TlGeF2Br (P21/m), sheet, 3 layers | rVV10 | ionization potential: 5.89 eV
TaMo₄CN₄ (P3m1, No. 156), O-for-C substitution, 1 of 4 replaced | SOGGA (remark: doubtful: it includes the strain energy of another functional's geometry) | substitutional energy: -0.38 eV
Sr₂In (P31m, No. 157) | HSEsol | density of states N(E) averaged over approximately EF ± 0.4 eV: 0.718 states/eV per atom
Cd₄Au₄In₃Sn (P-43m, No. 215) | r²SCAN | density of states N(E) averaged over approximately EF ± 0.4 eV: 0.328 states/eV per atom
BaMgPF (P4/nmm, No. 129), (1 0 0) face, 8.6 Å thin film | r²SCAN | E_surf: 0.86 J/m2
Na₅HCl₄ (I4/mmm, No. 139), (1 0 0) face, 3.9 Å thin film | WC | E_surf: 0.33 J/m2
EuRhAl4Si2 (P4/mmm), neutral Rh-on-Si antisite, 32-atom cell | HSE06 | density of states N(E) averaged over approximately EF ± 0.4 eV: 0.255 states/eV per atom | degree of spin polarisation around EF: 3.59 % | total spin moment per cell: 27.88 μB | largest local spin magnetic moment μ_spin: 6.909 μB
Ba₂PdAu₃Zn₄ (P-4m2, No. 115), neutral vacancy on the Au sublattice (4-fold site), 30-atom host supercell | r²SCAN | density of states N(E) averaged over approximately EF ± 0.4 eV: 0.449 states/eV per atom
TiTaO₄ (P2₁/c, No. 14) | HSE12s | largest local spin magnetic moment μ_spin: 0.766 μB
ScHfIrCu (F-43m, No. 216), (1 1 0) face, 6.8 Å thin film | PBEsol | E_surf: 1.65 J/m2
Mg₄PtPdGe₂ (P-6m2, No. 187), (11-20) face, 6.6 Å thin film | PBEsol | E_surf: 1.03 J/m2
Ba₃LaO₄ (Pmn2₁, No. 31), (1 1 0) face, 11.5 Å thin film | PBEsol | E_surf: 0.29 J/m2
CuSbS2 (C2/c), (110) surface, 14.7 Å film | r²SCAN | CBM depth below vacuum: 4.38 eV; vs measured: CuSbS2 (phase not stated): electron affinity 3.43 eV (measured ionisation energy minus 300 K indirect gap, XPS and optical absorption)
ordered CoAl₀.₇₅Ga₁.₂₅ (P-43m, No. 215) | HSE06 | density of states N(E) averaged over approximately EF ± 0.4 eV: 0.448 states/eV per atom
FeCr2S4 (C2/m) | HSE06 (remark: doubtful: it includes the strain energy of another functional's geometry) | formation energy from the elements: -0.22 eV atom⁻¹; vs measured: FeCr2S4 (Fd-3m): formation enthalpy -488.4 kJ/mol (powder, 298.15 K, solid-state galvanic cell EMF)
SrCaCoMoO₆ (I-4, No. 82) | r²SCAN+rVV10 | density of states N(E) averaged over approximately EF ± 0.4 eV: 0.181 states/eV per atom | degree of spin polarisation around EF: -97.19 % | largest local spin magnetic moment μ_spin: 2.672 μB
AuGaS₂ (Cc, No. 9) | r²SCAN+D3(BJ)-ATM+SOC | calculated VBM–CBM gap: 1.73 eV
CsIF (I4/mmm, No. 139), (1 1 0) face, 9.3 Å thin film | PBEsol+D3 | E_surf: 0.19 J/m2
La2AuCu2 (P4/mbm), neutral Cu interstitial, 30-atom cell, from the pure elements | HSE06 (remark: doubtful: it includes the strain energy of another functional's geometry) | formation energy: 0.60 eV
Ga₃Al₃PAs₅ (Pmm2, No. 25), neutral Ga-on-As antisite defect (next to 4 Al), 24-atom supercell, referenced to the pure elements | SOGGA (remark: doubtful: it includes the strain energy of another functional's geometry) | formation energy: 2.78 eV
Sr4Sn2PO7 (Cm), middle pair | HSE06 (remark: doubtful: it includes the strain energy of another functional's geometry) | pair interaction energy (negative = attractive): -4.176 eV
Ti₄RuFe₃ (P4/mmm, No. 123), (1 1 0) face, 8.4 Å thin film | HSE06 | work function φ: 4.62 eV
V₈Ir (I4/mmm, No. 139), (1 1 0) face, 18.8 Å thin film | r²SCAN | mean nearest-neighbor separation: 2.542 Å | film thickness t from the outermost nuclear positions: 16.87 Å | shortest nearest-neighbor distance: 2.514 Å
YMo₂W₂Cu₃O₁₂ (C2/m, No. 12) | HSE06 (remark: doubtful: differences from other cells or methods may come from unequal k-meshes, smearings or other settings) | largest local spin magnetic moment μ_spin: 1.575 μB